Computed values

1. CdZnSe2 [P3m1]: PET-OMat-S (machine-learned potential) volume 26.7 Å³ per atom
2. TiGeO$_{4}$ [Pmmm, no. 47]: DFT (PBE) volume 10.3 Å³ per atom
3. δ-zirconium(II) hydride: DFT (PBE) volume 9.3 Å³ per atom; vs observed: ZrH2 (I4/mmm): volume 9.13 Å³/atom (diffraction)
4. RuSi2 [Fm-3m]: revPBE volume 15.7 Å³ per atom
5. Ti$_{4}$Si$_{3}$C [Fmmm, no. 69]: r2SCAN meta-GGA volume 14.0 Å³ per atom
6. CaCoSi$_{2}$O$_{6}$ [C2/c, no. 15], no spin: DFT (PBE) volume 11.1 Å³ per atom; vs observed: CaCoSi2O6 (C2/c): volume 11.09 Å³/atom (diffraction)
7. Pt$_{2}$Ni$_{2}$GeSi$_{3}$ [Pm, no. 6], +1.2% uniaxial strain along [001]: PET-OMat-S (machine-learned potential) volume 14.1 Å³ per atom
8. Al$_{3}$PAs$_{2}$ [I-4m2, no. 119]: r2SCAN meta-GGA volume 22.1 Å³ per atom
9. Cd2STe [P3m1]: DFT-LDA volume 28.8 Å³ per atom
10. SnMoS4 [P-6m2], +2.4% biaxial strain in the (0001) plane: rev-vdW-DF2 volume 20.7 Å³ per atom
11. Tl$_{2}$Te$_{5}$ [I4/m, no. 87]: DFT (PBEsol) volume 33.4 Å³ per atom
12. ZrO2 [Pca21], -1.2% uniaxial strain along [100]: DFT (PBEsol) volume 11.1 Å³ per atom; vs observed: unstrained ZrO2 (Pca21): volume 11.28 Å³/atom (diffraction)